SiS2 (silicon disulfide) in No. 227 was studied in DFT-HSE06, where its calculated least direct gap equals 2.11 eV. La3In5O12 in Pm was studied in r2SCANh, where its calculated least direct gap equals 3.38 eV, its calculated band gap with spin-orbit coupling equals 3.37 eV, its density equals 7.20 g/cm³ and its energy above competing phases equals 40 meV/atom. Within DFT-HSE06, ZnKAs in No. 194 is found to have a calculated least direct gap of 1.24 eV and a calculated band gap with spin-orbit coupling of 1.14 eV. KCrO3F (potassium fluorochromate) in No. 1 was studied in DFT-HSE06, where its calculated least direct gap equals 4.29 eV. Ti3PbO7 in No. 11 was studied in DFT-HSE06, where its calculated least direct gap equals 3.67 eV. tetradymite (Bi2Te2S) was studied in DFT-HSE06, where its calculated least direct gap equals 0.66 eV. In experiments on it, the band gap is 0.22 eV (polycrystal, from the Seebeck coefficient against temperature). Within DFT-HSE06, MoSn2O6 in No. 136 is found to have a calculated least direct gap of 1.91 eV, a calculated band gap with spin-orbit coupling of 1.91 eV and a density of 6.71 g/cm³. Within DFT-HSE06, cubic pyrochlore terbium pyrogermanate (remark: 4f levels left out) is found to have a calculated least direct gap of 5.19 eV and a calculated band gap with spin-orbit coupling of 5.05 eV. Al2FeLi3O6 in No. 12 was studied in DFT-HSE06, where its calculated least direct gap equals 3.84 eV, its density equals 3.75 g/cm³ and its energy above competing phases equals 25 meV/atom. Within DFT-HSE06, ScBiSe in No. 62 is found to have a calculated least direct gap of 0.27 eV. Ni3(PO4)(P2O7) in P21/c was studied in DFT-HSE06, where its calculated least direct gap equals 1.05 eV. Within HSE06+D3, Y2Te2Se in Immm is found to have a calculated least direct gap of 1.21 eV and a density of 5.57 g/cm³. Pt2CsS3 in No. 166 was studied in DFT-HSE06, where its calculated least direct gap equals 2.21 eV and its calculated band gap with spin-orbit coupling equals 2.09 eV. Within DFT-HSE06, Ag2TeS3 in Cc is found to have a calculated least direct gap of 1.67 eV. Within DFT-HSE06, Tl2P2S6 in No. 71 is found to have a calculated least direct gap of 2.66 eV. Within DFT-HSE06, SnHgCuAgS4 in No. 82 is found to have a calculated least direct gap of 0.93 eV, a calculated band gap with spin-orbit coupling of 0.93 eV, a density of 5.54 g/cm³ and an energy above competing phases of 0 meV/atom. ZnBa2TeO6 in No. 225 was studied in r2SCANh, where its calculated least direct gap equals 2.58 eV, its calculated band gap with spin-orbit coupling equals 2.58 eV, its density equals 6.98 g/cm³ and its energy above competing phases equals -47 meV/atom. When ZnBa2TeO6 (12-layer polytype, R-3m) is measured, the band gap is 3.52 eV (powder, UV-visible absorption). Mg2Ge2AsP3 in No. 5 was studied in DFT-r2SCAN, where its calculated least direct gap equals 1.68 eV. Within DFT-HSE06, In3Al5O12 in Ia-3d is found to have a calculated least direct gap of 4.29 eV. Ti2PbSrO6 in No. 38 was studied in DFT-r2SCAN, where its calculated least direct gap equals 2.13 eV. SnHgLi2Te4 in No. 121 was studied in DFT-HSE06, where its calculated least direct gap equals 1.24 eV. Within DFT-HSE06, PbTiB2O6 in No. 148 is found to have a calculated least direct gap of 4.16 eV, a calculated band gap with spin-orbit coupling of 3.97 eV, a density of 5.40 g/cm³ and an energy above competing phases of 15 meV/atom. Within r2SCANh, Ti2Sc2O7 in No. 12 is found to have a calculated least direct gap of 5.31 eV, a density of 3.46 g/cm³ and an energy above competing phases of 10 meV/atom. ZnWO4 in P2/c was studied in DFT-HSE06, where its calculated least direct gap equals 4.42 eV.